DFT results

When a nanosheet of MoTe2 (two layers, parallel, Te over a hollow) is calculated with GGA-PBE (remark: doubtful), the electron affinity is 3.73 eV. When ordered TiS0.5SeTe0.5 (Pm) is calculated with DFT-LDA, the theoretical band gap is 0.00 eV. We ran GGA-PBEsol on A-type Y2O3 and found that its theoretical band gap is 4.08 eV. In experiments on Y2O3 (Ia-3), the optical gap is 5.61 eV (polycrystal, Tauc analysis of the UV absorption edge). We ran GGA-PBEsol on a nanosheet of FeBr2 and found that its density of states within about 0.2 eV of the Fermi level is 0.901 states/eV per atom, its spin polarisation near the Fermi level is -100 % and its largest spin moment on one atom is 3.488 μB. We ran GGA-PBE on PtPdTe2 (P2_1/m) and found that its density of states within about 0.4 eV of the Fermi level is 0.487 states/eV per atom. We ran GGA-PBEsol on ReVZr (Imma) and found that its energy of formation is -0.37 eV/atom. We ran RPBE on WNbTi2Zr2N6 (P3m1) (2 + 2 superlattice) (remark: doubtful: it includes the strain energy of another functional's geometry) and found that its energy of formation is -1.28 eV/atom. We ran PBE+D3 on Al2GaIn3As6 (P-4m2) and found that its hole mass (harmonic mean over directions) is 0.080 m_e. When ZnCdSeTe (P-4m2) (4 + 4 superlattice) is calculated with PET-OMat-S (machine-learned potential), the volume is 29.7 Å³/atom. When Mg2SrN2 (P-3m1) is calculated with GLLB-SC, the hole mass (harmonic mean over directions) is 0.611 m_e. When SnZrS3Se (P3m1) is calculated with SevenNet-l3i5+D3(BJ) (machine-learned potential), the volume is 23.0 Å³/atom. We ran GGA-PBEsol on ZnCd2S3 (P3m1) and found that its energy of formation is -0.67 eV/atom. We ran DFT-LDA on ordered LaBr1.5Cl1.5 (P-6) (1 + 1 superlattice) and found that its theoretical band gap is 3.43 eV. We ran GGA-PBEsol on ordered Ta0.5Nb0.5O2F (Pmmm) (3 + 3 superlattice) and found that its energy of formation is -2.86 eV/atom. When a sheet of BiSbSe2Te (two layers, parallel, Se over Se) is calculated with HSEsol (remark: doubtful: it includes the strain energy of another functional's geometry), the binding energy of the two layers is 0.005 J/m². We ran HSE06@PBE on a nanosheet of CdCl2 (two layers, turned 180°, Cl over Cl) and found that its ionization energy is 8.91 eV.